Computed values

With HSE06, we obtain for the (010) surface of Pb4SnS5 (C2/m) (8.3 Å film) an IP of 4.81 eV.

With PBEsol, we obtain for MnTe4 (P4/mcc) (remark: not the ground state) a density of 6.925 g/cm3, an a of 6.309 angstrom and a mean separation ⟨d⟩ between manganese and its 8 closest neighbors of 2.797 angstrom.

With HISS+SOC, we obtain for ordered CdS0.75Te0.25 (R3m, No. 160) a calculated min. direct gap of 0.661 eV.

Calculations on CaGa4 (C2/m, No. 12) with PBEsol yield an average DOS within approximately ±0.2 eV of the Fermi level of 0.178 states/eV per atom.

Measurements on undoped Ag2WO4 (Fd-3m) find a band gap of 3.21 eV (powder, diffuse reflectance). With PBEsol, we obtain for Mg substituting for Ag (site 3 of 4) in Ag2WO4 (Pnnm) (1 in 16) a calculated widest gap in the density of states around EF of 1.021 eV and a calculated E_LUMO − E_HOMO of 0.000 eV.

Calculations on a Sn atom occupying a Ga lattice site (Sn_{Ga}) (8-fold site) in Ga3Ti4V (I4/mmm, No. 139) (1 in 12) with HSE06 (remark: doubtful: it includes the strain energy of another functional's geometry) yield an energy of substitution of 0.39 eV.

With HSE06, we obtain for a Hg atom occupying a Tl lattice site (Hg_{Tl}) in AlF5Tl2 (Cmcm, No. 63) (1 in 8) an a of 9.048 angstrom, a length of lattice vector b of 8.985 angstrom, a c of 7.454 angstrom, an average bond length at the dopant site (10 nearest neighbors) of 3.014 angstrom and a lattice volume change on a per-atom basis of -0.423 %.

Experimentally, InGa4N5 (alloy, P63mc) has a band gap of 2.58 eV (film, 51 nm, band-edge photoluminescence peak). With HSE06, we obtain for InGa4N5 (Imm2) a calculated widest gap in the density of states around EF of 2.187 eV and a calculated E_LUMO − E_HOMO of 2.187 eV.

Calculations on ordered Cs2Te0.5Se2.5 (Cm, No. 8) with HSE06@PBE yield a calculated band gap of 1.56 eV.

Calculations on ordered Au2C3Se2.5S0.5 (P1, No. 1) with PBEsol yield a density of 7.094 g/cm3, a nearest-neighbor distance averaged over all atoms of 1.843 angstrom, an a of 4.455 angstrom, a length of lattice vector b of 8.568 angstrom, a c of 9.134 angstrom and a mean nearest-neighbour (NN) separation for sulfur of 1.781 angstrom.

Calculations on a Ga atom occupying an Al lattice site (Ga_{Al}) (site 1 of 2) in AlCoTi (P6_3/mmc, No. 194) (1 in 12) with r2SCAN yield an a of 4.171 angstrom, a c of 10.71 angstrom, an average bond length at the dopant site (14 nearest neighbors) of 2.727 angstrom and a lattice volume change on a per-atom basis of -0.064 %.

Calculations on a neutral Cd antisite on the Mg site (Cd_{Mg}) (6-fold site) in ordered Mg1.5Cd0.5SnO4 (Imm2, No. 44) (28-atom cell, from the pure elements) with HSE06 yield a defect formation enthalpy ΔHf of 3.94 eV.

With PBEsol, we obtain for the NiP2Si(11-20) surface (P3m1, No. 156) (8.6 Å film) a surface energy per unit area of 0.92 J/m^2.

Calculations on the ordered Zr0.25Ti0.75N(100) surface (I4/mmm, No. 139) (10.8 Å film) with HSE06 yield an average DOS within approximately ±0.2 eV of the Fermi level of 0.332 states/eV per atom.

With r2SCAN, we obtain for the (0001) surface of Pt2Cu (P63/mmc) (13.2 Å film) a nearest-neighbor distance averaged over all atoms of 2.631 angstrom, a z_max − z_min of the slab's atomic positions of 10.87 angstrom and a minimum nearest-neighbour distance of 2.627 angstrom.

Calculations on a Si atom occupying an As lattice site (Si_{As}) in AsH2InO5 (P-1, No. 2) (1 in 4) with DD-r2SCANH yield a calculated widest gap in the density of states around EF of 4.812 eV, a calculated E_LUMO − E_HOMO of 4.812 eV, a net spin magnetization integrated over the cell of 1 Bohr magnetons and a maximum local spin moment of 0.734 Bohr magnetons.

With PET-OMAD-S+D3(BJ) (machine-learned potential), we obtain for AlGa3In2SeTe5 (Cm, No. 8) a cell volume per atom of 28.4 Å3/atom.

Calculations on the (010) surface of Ca3PdCu (P21/m) (4.2 Å film) with optB88-vdW yield a surface energy per unit area of 0.85 J/m^2.

Calculations on the H2SSeY2(11-20) surface (P-3m1, No. 164) (3.8 Å film) with PBEsol yield an electron affinity of 4.22 eV.

Calculations on a neutral Ag antisite on the Al site (Ag_{Al}) (5-fold site) in AgAl3Ba (I4mm, No. 107) (25-atom cell) with PBEsol yield an average DOS within approximately ±0.4 eV of the Fermi level of 0.466 states/eV per atom.

Calculations on a Hf atom occupying a Zr lattice site (Hf_{Zr}) in Heusler InNi2Zr (1 in 8) with r2SCAN yield an average DOS within approximately ±0.4 eV of the Fermi level of 0.697 states/eV per atom.

With rVV10, we obtain for ZrMoS2Te2 (Cm) an average DOS within approximately ±0.4 eV of the Fermi level of 0.668 states/eV per atom.

With r2SCAN+SOC, we obtain for a neutral Te antisite on the S site (Te_{S}) in GeIn2STe2 (P3m1, No. 156) (24-atom cell, from the pure elements) a defect formation enthalpy ΔHf of 0.34 eV.

With r2SCAN, we obtain for the MoTa4(100) surface (I4/m, No. 87) (7.3 Å film) a nearest-neighbor distance averaged over all atoms of 2.701 angstrom, a z_max − z_min of the slab's atomic positions of 6.176 angstrom and a minimum nearest-neighbour distance of 2.681 angstrom.

With PET-OMat-S (machine-learned potential), we obtain for W substituting for Ta in TiTa2Mo (Immm) (1 in 18) an energy of substitution of -0.11 eV.

Calculations on a neutral missing N atom (V_{N}) (next to 4 Al) in Al5As3InN3 (Cm, No. 8) (36-atom cell) with r2SCAN yield a calculated E_LUMO − E_HOMO of 0.000 eV.

Calculations on a (0001)-oriented film of Ag3Cu (about 9 Å thick, with Au for the outermost Ag) with PBEsol yield an average DOS within approximately ±0.2 eV of the Fermi level of 0.234 states/eV per atom.

With r2SCAN+D3(BJ), we obtain for BiSbSe2Te (R3m, No. 160) a formation energy from the elements of -0.27 eV atom⁻¹.

Calculations on a neutral Nb vacancy in Nb2CrMn (P4/mmm) (32-atom cell) with r2SCAN+rVV10 yield an average DOS within approximately ±0.4 eV of the Fermi level of 0.959 states/eV per atom.

Calculations on an Al atom occupying a Si lattice site (Al_{Si}) (4-fold site) in PdRuSi4 (R-3m, No. 166) (25% Al) with r2SCAN (remark: doubtful) yield a c of 20.18 angstrom.

With EAM (force field), we obtain for AgAu8Pd2 (C2/m, No. 12) a G_VRH of 32.81 GPa, a VRH Young's modulus of 92.33 GPa, a polycrystalline Poisson's ratio ν (Hill average) of 0.407, a vL (polycrystal) of 3.473 km s⁻¹, a transverse elastic wave velocity in the polycrystal of 1.375 km s⁻¹ and a θD^el of 182.2 K.

With r2SCAN, we obtain for a neutral O vacancy (4-fold site) in RuAgO3 (Pmmm) (30-atom cell, from the pure elements) a defect formation enthalpy ΔHf of 2.51 eV.